Computed values

Ba2AuN (barium gold nitride) [R-3m], (11-20) surface plane, 6.0 Å film by HSE12s+SOC => calculated energy gap 0.87 eV
Ca-Rh-Sn compound CaRhSn2, (001)-cut slab, about 15 Å thick by DFT (PBEsol) => calculated energy gap 0.00 eV
CaSn2Br6 (calcium tin bromide) [C2/m], ultrathin sheet, 2 layers by HSE06 hybrid DFT => calculated energy gap 3.31 eV
Sr-Ca-Pt-Al compound SrCaPtAl [R3m], (11-20) surface plane, 10.8 Å film by DFT (PBEsol) => calculated energy gap 0.00 eV
CaLaAgTe3 (calcium lanthanum silver telluride) [P2_1/m], (010) surface plane, 10.8 Å film by HISS+SOC => calculated energy gap 1.37 eV
InAl2As3 (indium aluminum arsenide) [Cm] by r2SCAN meta-GGA => calculated energy gap 1.63 eV
LaRhSb2 (lanthanum rhodium antimonide) [P4/nmm] by HSE06 hybrid DFT => calculated energy gap 0.00 eV
TaV5C4 (tantalum vanadium carbide), (100)-cut slab, about 12 Å thick (on the ordered crystal's own axes) by WC => calculated energy gap 0.00 eV
YWN3 (yttrium tungsten nitride) [Ama2] by HSEsol => calculated energy gap 2.45 eV
NaPrO2 (sodium praseodymium oxide) [I4_1/amd] by PBE0 => calculated energy gap 3.61 eV
BaAg4Sb2 (barium silver antimonide) [P4_2/mnm], (100) surface plane, 8.5 Å film by r2SCAN meta-GGA => calculated energy gap 0.00 eV
PbGeSe3 [P2/m] by HSE06 hybrid DFT => calculated energy gap 0.00 eV
Sr-Pb compound SrPb3 [Pm-3m] by DFT (PBEsol) => calculated energy gap 0.00 eV; vs measured: band gap = 0 eV (a metal, no gap)
ordered In0.5Al0.5Se [Pnma] by mTASK => calculated energy gap 2.18 eV
Zr2AuC (zirconium gold carbide) [Cmcm], (100) surface plane, 8.1 Å film by HISS => calculated energy gap 0.00 eV
Sr-Mg-Ag compound SrMgAg5, (100)-cut slab, about 7 Å thick, with Li for the outermost Ag by HSE06 hybrid DFT => calculated energy gap 0.00 eV